First-principles data

Q: What does r2SCAN meta-GGA give for Be2GaAl3O8 in P21/c?
A: The cell volume per atom is 8.3 Å³/atom.

Task: estimate the r2SCAN+rVV10 result for BaGaThN₃ in C2/c.
Answer: cell volume per atom 16.3 Å³/atom

Task: estimate the DFT (PBEsol) result for Mo₃Al₂C in P4₁32.
Answer: cell volume per atom 13.2 Å³/atom

Task: estimate the r2SCAN meta-GGA result for PrOs4As12 in Im-3.
Answer: cell volume per atom 18.5 Å³/atom

Q: What does r2SCAN meta-GGA give for RbV₄O₁₀ in P2₁/m?
A: The cell volume per atom is 16.7 Å³/atom.

Q: What does r2SCAN meta-GGA give for Al₂Te₃ in I4̄2d?
A: The cell volume per atom is 69.9 Å³/atom.

Q: What does r2SCAN+rVV10 give for TlReO4 in Pbcn?
A: The cell volume per atom is 18.4 Å³/atom.
As measured, TlReO4 (P21/c) has a volume of 18.22 Å³/atom (diffraction).

Task: estimate the r2SCAN meta-GGA result for Hg₂Au₂O₇ in Fd3̄m.
Answer: cell volume per atom 12.6 Å³/atom

Task: estimate the HSE06 hybrid DFT result for V₃(BO₃)₂ in R3̄.
Answer: cell volume per atom 9.6 Å³/atom

Task: estimate the r2SCAN+U+rVV10 result for CsKMo₃O₁₀ in Pnma.
Answer: cell volume per atom 16.0 Å³/atom
Measurements on CsKMo3O10 (P-1) find a volume of 16.22 Å³/atom (293 K, diffraction).

Task: estimate the r2SCAN meta-GGA result for Ca3CdO4 in Cmmm.
Answer: cell volume per atom 13.5 Å³/atom

Task: estimate the r2SCAN meta-GGA result for Hf5GaSb3 in P63/mcm.
Answer: cell volume per atom 20.4 Å³/atom

Q: What does r2SCAN meta-GGA give for ThV₂₆ in Im3̄m?
A: The cell volume per atom is 14.0 Å³/atom.

Q: What does r2SCAN+rVV10 give for ThOs₄Sb₁₂ in Im3̄?
A: The cell volume per atom is 23.7 Å³/atom.

Task: estimate the HSE06 hybrid DFT result for Ti2SnO6 in P-31m.
Answer: cell volume per atom 10.7 Å³/atom

Q: What does r2SCAN meta-GGA give for KYbP₂O₇·2H₂O in P2₁/c?
A: The cell volume per atom is 11.7 Å³/atom.

Task: estimate the r2SCAN meta-GGA result for Sc4Hf3O12 in P-1.
Answer: cell volume per atom 11.6 Å³/atom

Task: estimate the r2SCAN+U+rVV10 result for Sr₃CuO₂(O₂)₂ in P2₁/c.
Answer: cell volume per atom 14.4 Å³/atom

Q: What does r2SCAN+rVV10 give for LiCdGaO₃ in R3̄m?
A: The cell volume per atom is 10.5 Å³/atom.

Task: estimate the r2SCAN meta-GGA result for KBaHfNbO₆ in F4̄3m.
Answer: cell volume per atom 13.7 Å³/atom

Task: estimate the r2SCAN+rVV10 result for KV₂Mo₂O₈(AsO₄) in P1.
Answer: cell volume per atom 14.7 Å³/atom

Q: What does r2SCAN meta-GGA give for Sr2LaIn4B4N4 in P-6m2?
A: The cell volume per atom is 20.0 Å³/atom.

Task: estimate the r2SCAN meta-GGA result for TiNiRh₂ in P4/mmm.
Answer: cell volume per atom 13.1 Å³/atom

Task: estimate the r2SCAN meta-GGA result for Cs₂Rh₃Se₄ in Fmmm.
Answer: cell volume per atom 28.6 Å³/atom

Task: estimate the r2SCAN+U result for Bi2Ni6O9 in P-3.
Answer: cell volume per atom 13.5 Å³/atom

Q: What does HSE06+D3 give for MgCdGe₂N₄ in Pc?
A: The cell volume per atom is 12.1 Å³/atom.

Task: estimate the r2SCAN+rVV10 result for NiNbF₈ in P1̄.
Answer: cell volume per atom 12.9 Å³/atom

Task: estimate the r2SCAN meta-GGA result for CaThC3 in Cmcm.
Answer: cell volume per atom 17.4 Å³/atom

Task: estimate the r2SCAN meta-GGA result for Ge₃SiO in P3.
Answer: cell volume per atom 19.7 Å³/atom

Q: What does r2SCAN meta-GGA give for NbWC₂ in P6₃/mmc?
A: The cell volume per atom is 10.7 Å³/atom.

Task: estimate the r2SCAN+U result for Sr₂Mn₂O₅ in Pbam.
Answer: cell volume per atom 12.6 Å³/atom
Experimentally, Sr2Mn2O5 (Pbam) has a volume of 12.58 Å³/atom (diffraction).

Task: estimate the r2SCAN+rVV10 result for LaYSe₂F₂ in R3̄m.
Answer: cell volume per atom 23.1 Å³/atom